Simulation summary

Ba5Cl2F8 (space group R3m, No. 160) by r²SCAN => ρ 4.81 g/cm3, energy above the convex hull of competing phases 72 meV atom⁻¹, energy of cohesion 5.20 eV atom⁻¹
InOBr (space group Pmmn) by vdW-DF-cx => average volume per atom 21.7 Å³/atom
calcium in AlN by HSE06 configuration-coordinate curves (equal parabolas), with PBE+U band edges corrected to HSE06 => capture barrier for holes 0.271 eV
F4MgTl2 (space group I4/mmm, No. 139) by HSE06 => theoretical VBM–CBM gap 4.63 eV
Ca2Li2O3 (space group R-3m, No. 166) by PBE0 => magnetic moment per atom 0.00 Bohr magnetons per atom
FeP4Si4 (space group P1, No. 1) by HSE06 => theoretical Eg (direct) 2.08 eV [measured: smallest direct gap 1.29 eV (powder, diffuse reflectance)]
IrLaSi (space group P4/nmm, No. 129), (001) face by r²SCAN => WF 2.36 eV
GeMnTh (space group P4/nmm, No. 129), (001) face by RPBE => RPBE energy of CH4 fragments coadsorbed on neighboring sites 0.95 eV
MgTa2O6 (space group P42/mnm) by HSE06 => theoretical VBM–CBM gap 4.44 eV [measured: band gap 4.28 eV (absorption edge in optical transmission)]
Cl2NSc2 (space group R-3m, No. 166) by r²SCAN+rVV10 => energy barrier for interlayer sliding 0.96 meV Å⁻², interlayer sliding barrier (at the harder gap if there are two) 0.96 meV Å⁻²
ZrSeS (space group P2/m), (10-1) surface by r²SCAN+rVV10 => IP 6.26 eV
La3Ru (space group Pnma, No. 62) by PBE => ρ 6.94 g/cm3, energy above the convex hull of competing phases -1 meV atom⁻¹, energy of cohesion 5.08 eV atom⁻¹, N(EF) 1.20 per eV per atom
Au4CsSn5 (space group P-6m2, No. 187) by PBE => magnetic moment per atom 0.00 Bohr magnetons per atom
B4BaRu4 (space group P4_2/n, No. 86), (100) face by r²SCAN => WF 4.28 eV
Cu2N2Th (space group P-3m1, No. 164), (10-12) face by r²SCAN => E_surf 0.54 J/m2
CuGeMg (space group P4/nmm, No. 129) by PBE => ΔHf -0.19 eV atom⁻¹
BiYZr4 (space group Cmcm, No. 63) by r²SCAN => ρ 7.28 g/cm3, energy above the convex hull of competing phases 29 meV atom⁻¹, energy of cohesion 5.21 eV atom⁻¹, N(EF) 0.73 per eV per atom
TaC on nitride planes Al·Al·Al·Al·Al·Al·Al·Al·Al·Al·Al·Al on GaN at −2.4% strain, In in channel plane 3 by PBEsol (remark: planes in order from the GaN) => 2DEG density 21.2 10¹²/cm², averaged barrier height φ_avg 2.13 eV, minimum nitride-plane buckling Δz_min 0.60 Å, depth of the two-dimensional electron system (2DES) 5.75 Å, subband spacing 1.18 eV
Na3RhF6 (space group P21/c) by HSE06 => theoretical Eg (direct) 4.68 eV
Cs9I3Sb2 (space group P-3m1, No. 164) by r²SCAN+rVV10 => magnetic moment per atom 0.00 Bohr magnetons per atom
Ge:Ga ([Ga] = 10^20.41 cm⁻³) grown at 550 °C by HSE (25% exact exchange in Si, 33% in Ge) => acceptor level above the valence band maximum 0.00983 eV
BaFe4O7 (space group P312, No. 149) by a learned potential, on a structure that the potential relaxed and DFT didn't => MLIP-relaxed volume (no DFT relaxation) 13.07 Å³/atom, formation energy from a machine-learning potential on its own relaxed structure without DFT relaxation -2.013 eV atom⁻¹, machine-learned force field energy above the hull of competing phases (MLFF-optimised geometry, not optimised by DFT) 8 meV atom⁻¹ [measured: BaFe4O7 (P63/m): volume 13.27 Å³/atom (diffraction)]
Li3Pd (space group Fm-3m) by r²SCAN => average volume per atom 14.5 Å³/atom [measured: volume 14.80 Å³/atom (diffraction)]
In3U (space group I4/mmm, No. 139) by r²SCAN => ΔHf -0.16 eV atom⁻¹ [measured: In3U (AuCu3 type, Pm-3m): formation enthalpy -63.7 kJ/mol (298 K, dynamic differential calorimetry)]
Cs3GdO5Rb4 (space group P1, No. 1) by r²SCAN => ΔHf -1.61 eV atom⁻¹
Ba4Cu2O7 (space group C2/m, No. 12) by r²SCAN => average volume per atom 16.0 Å³/atom
BaHo2PdO5 (space group P4/mbm), (212) surface by r²SCAN (remark: may be polar) => E_surf 1.53 J/m2
calcite-type AlBO3 by DD-r²SCANH => DD-r²SCANH direct–fundamental gap difference Eg,dir − Eg 0.11 eV
Br|Ge2|Cl at −0.7% strain with 8.5×10¹² electrons per cm² by LDA (rigid bands) => electric-field-induced change in Eg -7 meV, gate bias (VG) 0.109 V, CET 1.84 nm
delafossite CuEuO2 by r²SCAN (remark: the magnetic order is undecided) => magnetic moment per atom 1.50 Bohr magnetons per atom
ScRh3B (space group Pm-3m) by r²SCAN => average volume per atom 13.7 Å³/atom [measured: volume 13.56 Å³/atom (diffraction)]
ZrNiAl-type AlGdPd by r²SCAN => largest site-resolved magnetic moment 7.12 Bohr magnetons, saturation magnetisation μ_0M_s 1.42 T, absolute DOS spin polarization at EF 6 %, energy change from FM to the most stable non-FM ordering 1 meV per magnetic atom